DFT results

According to DD-r2SCANH, tetragonal silver indium diselenide (AgInSe<sub>2</sub>) (P4<sub>2</sub>/m) (+1% uniaxial strain along [100]) has a theoretical smallest valence-to-conduction band gap at the same k-point of 4.348 eV. In the lab, unstrained AgInSe2 (chalcopyrite, I-42d) shows a band gap of 1.22 eV (13 K, optical absorption).

At the r2SCAN+D3(BJ)-ATM level, monoclinic Cu<sub>2</sub>S<sub>3</sub>Si shows a theoretical smallest valence-to-conduction band gap at the same k-point of 1.685 eV. In experiments on it, the band gap is 2.56 eV (powder).

At the GW (G0W0 from r2SCAN) level, trigonal AlH<sub>6</sub>KOs (P312) shows a theoretical smallest valence-to-conduction band gap at the same k-point of 4.025 eV.

According to TPSSh, Al2Se3 (Pna21) has a theoretical smallest valence-to-conduction band gap at the same k-point of 1.865 eV. In the lab, Al2Se3 (wurtzite, P63mc) shows a band gap of 3.1 eV (298 K).

At the HSE06+D3(BJ) level, UO2Cl2 (R-3m) shows a theoretical smallest valence-to-conduction band gap at the same k-point of 4.024 eV.

At the DD-PBE0 level, monoclinic B<sub>2</sub>Ge<sub>2</sub>H<sub>12</sub>N<sub>2</sub> (P2<sub>1</sub>/c) shows a theoretical smallest valence-to-conduction band gap at the same k-point of 6.521 eV.

At the HSE06@PBE level, KSnAs (P63mc) (+2% biaxial strain in the (10-10) plane, other dimensions held) shows a theoretical smallest valence-to-conduction band gap at the same k-point of 0.565 eV.

At the DSH level, monoclinic C<sub>16</sub>H<sub>6</sub>Cl<sub>2</sub>N<sub>4</sub> (P2<sub>1</sub>/c) (at 6 GPa) shows a theoretical smallest valence-to-conduction band gap at the same k-point of 2.775 eV.

At the HSE06+D3(BJ) level, C3H20N4O10 (Fmm2) shows a theoretical smallest valence-to-conduction band gap at the same k-point of 6.579 eV.

According to LDA, tetragonal ordered GaAs<sub>0.4</sub>P<sub>0.6</sub> (I-4m2) has a theoretical smallest valence-to-conduction band gap at the same k-point of 1.073 eV. As measured, GaAs0.4P0.6 (alloy, F-43m) has a smallest direct gap of 2.16 eV (polycrystal, 1e+17 carriers per cm³, 300 K, electroreflectance).

At the r2SCAN level, rhombohedral yttrium sesquiselenide (Y<sub>2</sub>Se<sub>3</sub>) (R-3) shows a theoretical smallest valence-to-conduction band gap at the same k-point of 2.642 eV.

At the evGW@r2SCAN level, cubic ordered Zr<sub>0.75</sub>Ti<sub>0.25</sub>O<sub>2</sub> (P-43m) (at 7.5 GPa) shows a theoretical smallest valence-to-conduction band gap at the same k-point of 6.258 eV.

According to LAK, Be4FeSi (F-43m) has a theoretical smallest valence-to-conduction band gap at the same k-point of 1.015 eV.

At the LDA level, trigonal Al<sub>6</sub>SSe<sub>5</sub> (P3m1) (at 1 GPa) shows a theoretical smallest valence-to-conduction band gap at the same k-point of 1.921 eV.

According to revTPSS, triclinic Cd<sub>2</sub>Pb<sub>2</sub>Se<sub>5</sub>Sn (P-1) (at 4 GPa) has a theoretical smallest valence-to-conduction band gap at the same k-point of 0.926 eV.

According to HSE06, palmierite-type Ba3Nb2O8 (R-3m) (at 4.5 GPa) has a theoretical smallest valence-to-conduction band gap at the same k-point of 6.463 eV.

At the PBEsol+D3(BJ) level, triclinic C<sub>4</sub>H<sub>12</sub>F<sub>4</sub>O<sub>2</sub>Se<sub>2</sub>Sn<sub>2</sub> (P-1) (+1.2% uniaxial strain along [100]) shows a theoretical smallest valence-to-conduction band gap at the same k-point of 3.948 eV.

At the HSE06 level, trigonal Hg<sub>5</sub>MgTe<sub>6</sub> (P3m1) (+1.5% uniaxial strain along [11-20]) shows a theoretical smallest valence-to-conduction band gap at the same k-point of 0.203 eV.

At the HSE06+D3(BJ) level, perfluoronaphthalene (C<sub>10</sub>F<sub>8</sub>) (at 1.5 GPa) shows a theoretical smallest valence-to-conduction band gap at the same k-point of 4.022 eV.

At the HSE06 level, tetragonal Ag<sub>4</sub>O<sub>5</sub>Te (I4/m) shows a theoretical smallest valence-to-conduction band gap at the same k-point of 1.020 eV.

According to HSE06, monoclinic K<sub>2</sub>O<sub>5</sub>Sn<sub>2</sub> (C2/m) has a theoretical smallest valence-to-conduction band gap at the same k-point of 2.941 eV.

According to PBEsol, cubic potassium hexachlorostannate(IV) (Fm-3m) (-2% biaxial strain in the (001) plane) has a theoretical smallest valence-to-conduction band gap at the same k-point of 2.192 eV.

At the HSE06 level, Ca2BiPO6 (Cmc21) shows a theoretical smallest valence-to-conduction band gap at the same k-point of 4.755 eV.

At the HSE06 level, monoclinic ordered CuBS<sub>1.5</sub>Se<sub>0.5</sub> (Pc) (+3% uniaxial strain along [100]) shows a theoretical smallest valence-to-conduction band gap at the same k-point of 2.683 eV and a median of the optical transition energies of 6.614 eV.

At the HSE06 level, cubic C<sub>6</sub>CoCs<sub>2</sub>N<sub>6</sub>Na (Fm-3m) (+2.4% biaxial strain in the (001) plane) shows a theoretical smallest valence-to-conduction band gap at the same k-point of 6.784 eV, an energy relative to the unstrained structure of 3.451 meV/atom and a ⟨σ<sub>∥</sub>⟩ (tension positive) of 1.058 GPa.

According to GW (G0W0 from PBE), rhombohedral Br<sub>2</sub>Cl<sub>2</sub>RbY (R3m) has a theoretical smallest valence-to-conduction band gap at the same k-point of 6.509 eV.

At the PBEsol level, orthorhombic ordered Mg<sub>0.5</sub>Zn<sub>0.5</sub>GaAlO<sub>4</sub> (Imm2) shows a theoretical smallest valence-to-conduction band gap at the same k-point of 3.510 eV.

At the HSE06 level, monoclinic Ca<sub>4</sub>O<sub>5</sub>S<sub>3</sub>Sn<sub>2</sub> (Pm) (+1% biaxial strain in the (001) plane, other dimensions held) shows a theoretical smallest valence-to-conduction band gap at the same k-point of 1.858 eV, an energy relative to the unstrained structure of 2.010 meV/atom and a ⟨σ<sub>∥</sub>⟩ (tension positive) of 1.888 GPa.

At the r2SCAN+D3(BJ) level, wurtzite magnesium telluride shows a theoretical smallest valence-to-conduction band gap at the same k-point of 3.247 eV. In the lab, it shows a band gap of 3.49 eV (β, wurtzite, direct).

According to OFR2, orthorhombic ordered Rb<sub>2</sub>Al<sub>2.5</sub>In<sub>0.5</sub> (Imm2) (-1% biaxial strain in the (001) plane) (remark: doubtful: the gap is so narrow that the bands may be crossed or inverted) has a theoretical smallest valence-to-conduction band gap at the same k-point of 0.387 eV.

According to PBEsol, trigonal ordered Al<sub>0.25</sub>Ga<sub>0.75</sub>P (P3m1) has a theoretical smallest valence-to-conduction band gap at the same k-point of 1.430 eV.

According to HSE06, orthorhombic lutetium orthotantalate (LuTaO<sub>4</sub>) (Cmc2<sub>1</sub>) has a theoretical smallest valence-to-conduction band gap at the same k-point of 5.349 eV.